DFT results

AgCNS [Pnnm] was studied in PBEsol+D3(BJ), where its calculated widest gap in the density of states around E_F equals 2.105 eV and its calculated gap between the highest occupied and lowest unoccupied levels equals 2.105 eV. Measurements on AgCNS (C2/c) find a band gap of 3.4 eV (powder, nanostructure, diffuse reflectance). The neutral V_Cd defect (site 2 of 3) in Cd3Hg3S5Se [P1] (36-atom simulation cell) was studied in HSE06, where its calculated widest gap in the density of states around E_F equals 1.106 eV and its calculated gap between the highest occupied and lowest unoccupied levels equals 0.000 eV. Within r2SCAN, the Ca_Ga defect in Ga2S2Te [I41md] (x_Ca = 6.25%) (remark: doubtful: the cells may differ in a second way, such as a distortion that only some of them made, so their differences needn't come from the stated change) is found to have a calculated widest gap in the density of states around E_F of 2.290 eV and a calculated gap between the highest occupied and lowest unoccupied levels of 0.000 eV. Within HSE06, the Mo_U defect in lithium calcium uranium fluoride LiCaUF8 [I-4] (1/4 substitution) (remark: doubtful) is found to have a calculated widest gap in the density of states around E_F of 2.827 eV. Ba2OFAt [C2/m] was studied in PBEsol, where its calculated widest gap in the density of states around E_F equals 2.878 eV and its calculated gap between the highest occupied and lowest unoccupied levels equals 2.878 eV. Within HSE06, a neutral Al vacancy (site 2 of 2) in Y4Al2O9 [P21/c] (60-atom cell) is found to have a calculated widest gap in the density of states around E_F of 2.852 eV, a calculated gap between the highest occupied and lowest unoccupied levels of 2.361 eV, a M_tot per cell of 3 μ_B and a largest local magnetic moment (spin contribution) of 0.850 μ_B. Within PBEsol, the Se_S defect (site 6 of 8) in hafnium tin platinum sulfide HfSn2PtS8 [P3m1] (1/24 substitution) is found to have a calculated widest gap in the density of states around E_F of 0.671 eV and a calculated gap between the highest occupied and lowest unoccupied levels of 0.671 eV. Within HISS, the S_O defect (site 1 of 3) in barium lanthanum ruthenium oxide Ba2LaRuO6 [P-1] (1/24 substitution) (remark: not the ground state) is found to have a calculated widest gap in the density of states around E_F of 2.630 eV, a calculated gap between the highest occupied and lowest unoccupied levels of 2.630 eV, a M_tot per cell of 12 μ_B and a largest local magnetic moment (spin contribution) of 1.993 μ_B. The B_C defect in TiSiC2 [P-4m2] (1/16 substitution) was studied in HSE06, where its calculated widest gap in the density of states around E_F equals 1.460 eV, its calculated gap between the highest occupied and lowest unoccupied levels equals 1.460 eV, its M_tot per cell equals 1 μ_B and its largest local magnetic moment (spin contribution) equals 0.316 μ_B. Within DD-r²SCANH, Ir substituting for Si in tetragonal SiS2 [I-42d] (1 in 8) is found to have a calculated widest gap in the density of states around E_F of 1.281 eV, a M_tot per cell of 1 μ_B and a largest local magnetic moment (spin contribution) of 0.566 μ_B. The Al_Zn defect (site 3 of 4) in magnesium zinc selenide Mg3Zn4Se7 [R3m] (x_Al = 8.33%) was studied in PBEsol (remark: doubtful), where its calculated widest gap in the density of states around E_F equals 1.263 eV. The Cd_Gd defect (site 2 of 2) in cubic gadolinia (1/16 substitution) was studied in HISS, where its calculated widest gap in the density of states around E_F equals 4.950 eV, its M_tot per cell equals 104 μ_B and its largest local magnetic moment (spin contribution) equals 6.923 μ_B. Experiment gives undoped Gd2O3 (Ia-3) a band gap of 5.2 eV. The neutral Se_Te defect (next to 1 Ga and 2 In) in InGa7Te2Se6 [P1] (32-atom simulation cell) was studied in HISS, where its calculated widest gap in the density of states around E_F equals 1.338 eV and its calculated gap between the highest occupied and lowest unoccupied levels equals 1.338 eV. InGaAl2N4 [Amm2] was studied in B3LYP, where its calculated widest gap in the density of states around E_F equals 3.353 eV and its calculated gap between the highest occupied and lowest unoccupied levels equals 3.353 eV. Ga4Al3P3As4 [Imm2] was studied in r2SCAN, where its calculated widest gap in the density of states around E_F equals 1.628 eV and its calculated gap between the highest occupied and lowest unoccupied levels equals 1.628 eV. Within PBEsol+D3, Cd2ZnSe3 [Imm2] is found to have a calculated widest gap in the density of states around E_F of 0.729 eV and a calculated gap between the highest occupied and lowest unoccupied levels of 0.729 eV. In the lab, Cd2ZnSe3 (alloy, P63mc) shows a band gap of 1.99 eV (295 K, photoluminescence). Within HSE06, the neutral Cd_Te defect (next to 4 Cd) in Mg3Cd3Se4Te2 [P3m1] (48-atom simulation cell) is found to have a calculated widest gap in the density of states around E_F of 1.180 eV and a calculated gap between the highest occupied and lowest unoccupied levels of 0.000 eV. The Bi_Zn defect (site 2 of 2) in cation-ordered wurtzite Zn3WN4 (1/12 substitution) was studied in r²SCAN0 (remark: doubtful), where its calculated widest gap in the density of states around E_F equals 1.695 eV. In experiments on undoped Zn3WN4 (Pmn21), the band gap is 4.0 eV (powder, diffuse reflectance). Within PBEsol, the Te_Se defect (site 1 of 6) in cadmium zinc selenide CdZn5Se6 [Cm] (1/18 substitution) is found to have a calculated widest gap in the density of states around E_F of 1.035 eV and a calculated gap between the highest occupied and lowest unoccupied levels of 1.035 eV. Experimentally, undoped CdZn5Se6 (alloy, F-43m) has a band gap of 2.43 eV (295 K, free-exciton photoluminescence). Within M11, Al4P2AsSb [P3m1] is found to have a calculated widest gap in the density of states around E_F of 5.465 eV and a calculated gap between the highest occupied and lowest unoccupied levels of 5.465 eV. Within HSE06, the neutral Se_Te defect (site 2 of 5) in Be2Zn4SeTe5 [Cm] (36-atom simulation cell) is found to have a calculated widest gap in the density of states around E_F of 2.358 eV and a calculated gap between the highest occupied and lowest unoccupied levels of 2.358 eV. Pt3SnSeS7 [Cm] was studied in HSE06+D3(BJ), where its calculated widest gap in the density of states around E_F equals 1.371 eV and its calculated gap between the highest occupied and lowest unoccupied levels equals 1.371 eV. Within DD-RSH-CAM, the Nb_Ge defect in chalcopyrite zinc germanium phosphide [I-42d] (1/8 substitution) (remark: doubtful) is found to have a calculated widest gap in the density of states around E_F of 0.895 eV. When undoped ZnGeP2 (I-42d) is measured, the band gap is 2.05 eV (experimental pseudodirect gap quoted from Landolt-Börnstein). Within r2SCAN, Re substituting for Al in rhombohedral LaAlO3 [R-3c] (1 in 8) is found to have a calculated widest gap in the density of states around E_F of 2.228 eV and a calculated gap between the highest occupied and lowest unoccupied levels of 1.006 eV. Experiment gives undoped LaAlO3 (perovskite, R-3c) a band gap of 5.6 eV.